Calculated properties

DFT (LDA) predicts that YTiO3 in R3c has an electronic DOS in a window of about ±0.2 eV centered on the Fermi energy of 0.428 states/eV per atom, a degree of spin polarisation around E_F of 41.53 % and a maximum atom-resolved spin moment of 0.543 μ_B. Measurements on YTiO3 (Pnma) find an ordered moment of 0.77 μB (powder, for Ti, low temperature, neutron diffraction).
rev-vdW-DF2 gives SnCdO2 in P4/nmm an atomic volume of 20.1 Å^3/atom.
DFT-PBEsol gives MgHg4Se2Te3 in I-4m2 a calculated energy band gap of 0.00 eV.
Stillinger-Weber (force field) gives ordered Hg0.5Zn0.5Se in P3m1 a modulus of rigidity (Hill average) of 22.50 GPa, an E_VRH of 59.87 GPa, an elastic constant C11 of 100.4 GPa, an elastic constant C12 of 47.17 GPa, an elastic constant C13 of 38.56 GPa and an elastic constant C33 of 84.45 GPa.
DFT-PBE gives SnGeSi2P4 in I-4 an atomic volume of 21.0 Å^3/atom.
DFT-PBEsol gives In2Ga3P2As3 in Imm2 (remark: doubtful: the gap is so narrow that the bands may be inverted) an electron effective mass of 0.03 mₑ.
DFT-PBE gives Ti5SnAs6 in C2/m a calculated energy band gap of 0.00 eV.
DFT-PBE predicts that Mg8Ni3In in P-3c1 has an atomic volume of 18.3 Å^3/atom.
rVV10 predicts that galena (PbS) in Fm-3m has a ρ of 7.248 g cm⁻³, a mean nearest-neighbour (NN) spacing of 3.015 angstrom, an a-axis lattice constant of 6.030 angstrom and a mean distance d_avg of the 3 nearest atoms from the Pb site of 3.015 angstrom. Experimentally, it has a density of 7.6 g/cm³ (rock salt, 300 K) and a = 5.92 Å (NaCl type, 298 K).
DFT (LDA) gives CrOsO6 in P4/mbm an electronic DOS in a window of about ±0.4 eV centered on the Fermi energy of 0.431 states/eV per atom.
PBE+D3(BJ) predicts that wurtzite InSb has an elastic constant C44 of 15.44 GPa, a Poisson's ratio from the Hill-averaged bulk and shear moduli of 0.299, a H_V (empirical estimate) of 2.886 GPa, a polycrystalline longitudinal elastic wave velocity v_l of 3.469 km s⁻¹, a shear sound speed (polycrystalline) of 1.858 km s⁻¹ and a θ_D^el of 188.0 K. Experimentally, InSb (F-43m) has a Poisson's ratio of 0.298 (isotropic average of measured elastic constants), a longitudinal speed of sound of 3.4 km/s, a transverse speed of sound of 1.91 km/s (293 K) and a Debye temperature of 202 K. Experimentally, InSb (zinc blende, F-43m) has a microindentation hardness of 225 kgf/mm² (20 g load, PMT-3 microhardness tester).
DFT (LDA) predicts that Pb4Sb2S5Te2 in R-3m has a calculated min. direct gap of 0.154 eV.
PBE+D3(BJ) gives I-AuBr (+2% biaxial strain in the (110) plane) a relative change in the (110) interplanar spacing of -3.329 %.
DFT (r2SCAN) predicts that Cs4Au6S5 in P31m (at 1 GPa) has an electron effective mass of 0.67 mₑ.
DFT-PBEsol predicts that B4Sb3P in P-43m has an atomic volume of 16.1 Å^3/atom.
DFT-PBEsol predicts that an ultrathin sheet of MgNiCl4 has an electron affinity of 5.58 eV.
rSCAN gives VMoN2 in P-3m1 an atomic volume of 9.3 Å^3/atom.
PBE+D3(BJ) predicts that CuH in P6_3mc has an atomic volume of 7.7 Å^3/atom. Experiment gives it a volume of 8.36 Å³/atom (diffraction).
DFT (r2SCAN) predicts that VNbN2 in P3m1 (at 1.5 GPa) has an electronic DOS in a window of about ±0.2 eV centered on the Fermi energy of 0.480 states/eV per atom and an average electron speed at the Fermi level of 2.813 10⁵ m/s.
Buckingham (force field) gives anatase TiO2 in I4_1/amd (+2% uniaxial strain along [110]) a lowest zone-center optical phonon frequency (negative if imaginary) of 213.7 1/cm.
DFT-PBEsol gives Hg5S4Se in R3m (at 6 GPa) an a-axis lattice constant of 4.078 angstrom, a unit cell dimension c of 50.16 angstrom, a ρ of 8.344 g cm⁻³, a mean nearest-neighbour (NN) spacing of 2.489 angstrom and a mean distance d_avg of the 4 nearest atoms from the Hg site of 2.502 angstrom.
rVV10 gives Ga2AlB2N5 in Imm2 an electron effective mass of 0.46 mₑ.
DFT-PBE predicts that TiSiC2 in P3m1 (-2% uniaxial strain along [0001]) (remark: without LO-TO splitting) has a highest Γ-point phonon frequency of 806 1/cm.
DFT (LDA) predicts that Zr2HfC3 in I4/mmm (on the lattice of Zr2TaC3) has an electronic DOS in a window of about ±0.2 eV centered on the Fermi energy of 0.141 states/eV per atom.